Calculated properties

We ran a learned potential, on a structure that the potential relaxed and DFT didn't on hexagonal Ir3TiW4 [P-6m2, No. 187] and found that its volume by a learned potential, on a structure that it relaxed and DFT didn't is 15.02 Å³ per atom, its formation energy by a learned potential, on a structure that it relaxed and DFT didn't is -0.098 eV per atom and its energy above rivals by a learned potential, on a structure that it relaxed and DFT didn't is 282 meV per atom.
We ran r2SCAN on cubic AlLiRh2 [Fm-3m, No. 225] and found that its formation energy is -0.7 eV/atom.
When Mn2Fe6H [Fm-3m] is calculated with r2SCAN, the formation energy is 0.1 eV/atom.
When orthorhombic BIr2 [Pmmn, No. 59] (spin-paired calculation) is calculated with r²SCAN+rVV10, the formation energy is -0.1 eV/atom.
When FeHf2ZrN5 [Cm] is calculated with r2SCAN, the volume is 12 Å³/atom.
We ran r²SCAN+rVV10 on hexagonal Ir9MnMo2 [P6_3/mmc, No. 194] and found that its density is 19.31 g/cm³, its cohesive energy is 7.30 eV/atom and its states at Fermi level is 0.596 per eV per atom.
When Mn5N [P-6m2] is calculated with PBEsol, the net magnetic moment is 0.0 μB/atom. In the lab, Mn4N0.8 (alloy, Pm-3m) shows a saturation moment per atom of 0.09375 μB (77 K, Faraday balance).
When hexagonal AsCoFe [P-62m, No. 189] is calculated with r2SCAN, the formation energy is 0.0 eV/atom.
We ran r2SCAN on NiBe2 [I4/mmm] (remark: the magnetic order is undecided) and found that its net magnetic moment is 0.1 μB/atom.
When monoclinic BaSe4V [Pc, No. 7] is calculated with r2SCAN, the net magnetic moment is 0.0 μB/atom.
When YAl3S6 [Ibam] is calculated with r2SCAN, the formation energy is -1.5 eV/atom.
When monoclinic Ga2Ni2O5 [C2, No. 5] is calculated with r²SCAN+U (remark: the magnetic order is undecided), the largest atomic moment is 1.69 μB, the magnetisation is 0.07 T and the lead of parallel spins over the best other order is -57 meV per magnetic atom.
We ran r²SCAN+rVV10 on monoclinic Cr2OSe4Si [P2_1, No. 4] and found that its density is 4.33 g/cm³, its energy above competing phases is 152 meV/atom and its cohesive energy is 4.28 eV/atom.
When cubic AgCr4InSe8 [F-43m, No. 216] is calculated with classical Monte Carlo in a field (on HSE06's couplings and r²SCAN's moments), the peak entropy change in 5 T per volume is 17 mJ/(cm³ K) and the peak entropy change in 5 T is 3.1 J/(kg K).
When triclinic NbNi2O5 [P-1, No. 2] is calculated with r²SCAN+U, the volume is 11 Å³/atom.
We ran r²SCAN+rVV10 on monoclinic AuCoCuSe3 [Pm, No. 6] and found that its volume is 17 Å³/atom.